First-principles data

| compound | symmetry | case | functional | remark | result | measured |
|---|---|---|---|---|---|---|
| ZrGeO4 | Cmmm | - | GGA-PBEsol | - | V/N 11 A^3/atom | ZrGeO4 (I41/a): volume = 10.41 Å³/atom (diffraction) |
| ZnAl<sub>2</sub>Se<sub>4</sub> | P-42m | [110] axis strained uniaxially by -0.75% | PBEsol+U | - | V/N 23 A^3/atom | unstrained ZnAl2Se4 (I-4): volume = 23.58 Å³/atom (diffraction) |
| In<sub>2</sub>Al<sub>3</sub>P<sub>2</sub>Sb<sub>3</sub> | R3m | - | mBEEF | - | V/N 28 A^3/atom | - |
| SrBa2Zn2Ga2 | R-3m | - | optB88-vdW | doubtful: it includes the strain energy of another functional's geometry | ΔE<sub>f</sub> -0.4 eV/atom | - |
| ZrN | P-62m | - | DFT-LDA | - | D(E) averaged from about 0.2 eV below to about 0.2 eV above E<sub>F</sub> 0.688 states/eV per atom | - |
| Cd<sub>4</sub>ZnS<sub>4</sub>Se | R3m | biaxially strained by +1.2% in the (0001) plane | GGA-PBEsol | doubtful | static relative permittivity 10 | - |
| Nb<sub>6</sub>InBi | Pm-3 | - | GGA-PBEsol | - | D(E) averaged from about 0.4 eV below to about 0.4 eV above E<sub>F</sub> 1.132 states/eV per atom; largest normal-mode wavenumber at the simulation cell's Brillouin-zone center 200.1 cm-1; ΔH<sub>mix</sub> relative to Nb<sub>3</sub>In (Pm-3n) and Nb<sub>3</sub>Bi (Pm-3n) 8.165 meV/atom | - |
| MgLuCu<sub>2</sub> | Fm-3m | - | SevenNet-l3i5 (machine-learned potential) | without LO-TO splitting | highest optical phonon frequency at Γ 231 cm-1 | - |
| Sr<sub>2</sub>Mg<sub>2</sub>Pt<sub>2</sub>Si<sub>3</sub>Ge | C2 | - | HSE | - | lowest zone-centre optic mode frequency (negative when imaginary) 70.08 cm-1 | - |
| Y<sub>6</sub>Co<sub>4</sub>NiPd | I4/mmm | [100] axis strained uniaxially by +1.2% | HISS | - | V/N 21 A^3/atom | - |
| LaZn<sub>4</sub>Si<sub>3</sub> | P4/mmm | - | PET-OMat-S (machine-learned potential) | - | arithmetic mean of the Voigt and Reuss shear moduli 37.58 GPa; modulus of elasticity (Hill average) 97.14 GPa; C<sub>11</sub> 115.4 GPa; C<sub>12</sub> 55.65 GPa; C<sub>13</sub> 59.94 GPa; C<sub>33</sub> 121.3 GPa | - |
| KRbMg<sub>3</sub>GeP<sub>4</sub> | P2 | - | HSE | - | shortest P–neighbor distance in the first coordination shell 2.397 Å; longest P bond length in the first coordination shell 2.672 Å | - |
| FeNi3 | I4/mmm | - | HSE | - | V/N 11 A^3/atom | FeNi3 (Pm-3m): volume = 11.14 Å³/atom (diffraction) |
| LuSc<sub>2</sub>InGaN<sub>5</sub> | Imm2 | - | GGA-PBEsol | doubtful | mean clamped-ion dielectric constant 9.650; polarization-averaged long-wavelength refractive index 3.107 | - |
| ZnTe | F-43m | - | r2SCAN+SOC | - | V/N 29 A^3/atom | volume = 28.22 Å³/atom (diffraction) |
| Sn<sub>2</sub>Ge<sub>4</sub>SiC | Fmm2 | - | GGA-PBEsol | - | D(E) averaged from about 0.4 eV below to about 0.4 eV above E<sub>F</sub> 0.095 states/eV per atom; arithmetic mean of the Voigt and Reuss shear moduli 46.45 GPa; modulus of elasticity (Hill average) 115.7 GPa; largest normal-mode wavenumber at the simulation cell's Brillouin-zone center 548.3 cm-1; VRH Poisson's ratio 0.246; Vickers hardness H<sub>V</sub> from an empirical formula 7.014 GPa | - |
| TaCr<sub>2</sub>Mn | F-43m | +2.4% biaxial strain parallel to (111), zero out-of-plane strain | r²SCAN | - | lowest zone-centre optic mode frequency (negative when imaginary) 202.5 cm-1 | - |
| ZnGe<sub>2</sub> | Fm-3m | - | GGA-PBEsol | without LO-TO splitting | highest optical phonon frequency at Γ 157 cm-1 | - |
| Zr<sub>2</sub>NiSn | P2<sub>1</sub>/m | - | r²SCAN | - | ΔE<sub>f</sub> -0.5 eV/atom | - |
| SrYZn2Ga2 | P-3m1 | - | GGA-PBEsol | - | lowest zone-centre optic mode frequency (negative when imaginary) 83.88 cm-1; phonon-limited basal-plane resistivity at 300 K 24.13 μΩ·cm; c-axis electron-phonon resistivity at 300 K 47.45 μΩ·cm; λ<sub>ep</sub> 0.361; electron mean free path at 300 K 7.768 nm | - |
| ThCr2Si2-type SrRh<sub>2</sub>As<sub>2</sub> | - | [001] axis strained uniaxially by +1.2% | CHGNet 0.3.0 (machine-learned potential) | - | V/N 20 A^3/atom | - |
| MoIr | Amm2 | - | r2SCAN-L | - | computed electronic band gap 0.0 eV | MoIr (Pmma): band gap = 0 eV (a metal, no gap) |
| Bi2SSeTe | P21/m | - | GW (G0W0@r2SCAN) | - | computed electronic band gap 0.8 eV | - |
| HfZr4Cu | P4/mmm | - | WC | - | D(E) averaged from about 0.2 eV below to about 0.2 eV above E<sub>F</sub> 1.219 states/eV per atom | - |